When ScTi5Fe4Cu2 (I4/mmm) is calculated with r²SCAN (remark: doubtful: the average over energy may be far from the value at the Fermi level itself, and can even change the other way), the density of states within about 0.4 eV of the Fermi energy is 0.659 states/eV per atom.
We ran rMS-RPBEl on AlB2-type TaB2 (P6/mmm) and found that its density of states within about 0.4 eV of the Fermi energy is 0.332 states/eV per atom.
When ZrIrCuAl (P4/nmm) is calculated with r²SCAN, the density of states within about 0.4 eV of the Fermi energy is 0.433 states/eV per atom and the ΔE vs. F-43m order is 75.01 meV atom⁻¹.
When MnGe (P6/mmm) (spins ferromagnetic) is calculated with r²SCAN, the density of states within about 0.4 eV of the Fermi energy is 0.357 states/eV per atom, the near-EF spin polarization is -26.29 % and the largest local spin magnetic moment μ_spin is 2.471 μB. In experiments on MnGe (B20 cubic, P213), the ordered moment is 1.83 μB (for Mn, 10 K, neutron powder diffraction).